Computed values

Compound & Space group & lab value & Functional & Clamped-ion permittivity ε∞ computed with the r2SCAN functional \\
\hline
Na2BaSbH & P4/mmm & - & r²SCAN & 8.03 \\
Au3KS2 & P-3m1 & - & r²SCAN & 6.39 \\
GaInS3 & Cmc21 & - & r²SCAN & 5.95 \\
AlYCaO4 & Cmcm & - & r²SCAN & 3.84 \\
TeO2 & Pna21 & TeO2 (alpha, tetragonal paratellurite, P41212): electronic permittivity 5.38 (single crystal, along c, 300 K, FT-IR reflectance) & r²SCAN & 4.77 \\
NbInO4 & P2/c & - & r²SCAN & 4.84 \\
PtP2H2 & Pbca & - & r²SCAN & 9.56 \\
cubic perovskite MgCsF3 & - & - & r²SCAN & 2.36 \\
YZnAlC2 & P3m1 & - & r²SCAN & 11.79 \\
ordered Cs0.5Li0.5Cl & P4/nmm & - & r²SCAN & 2.58 \\
AlZnPS & R3m & - & r²SCAN & 6.34 \\
cubic Na3PSe4 & I-43m & - & r²SCAN & 4.82 \\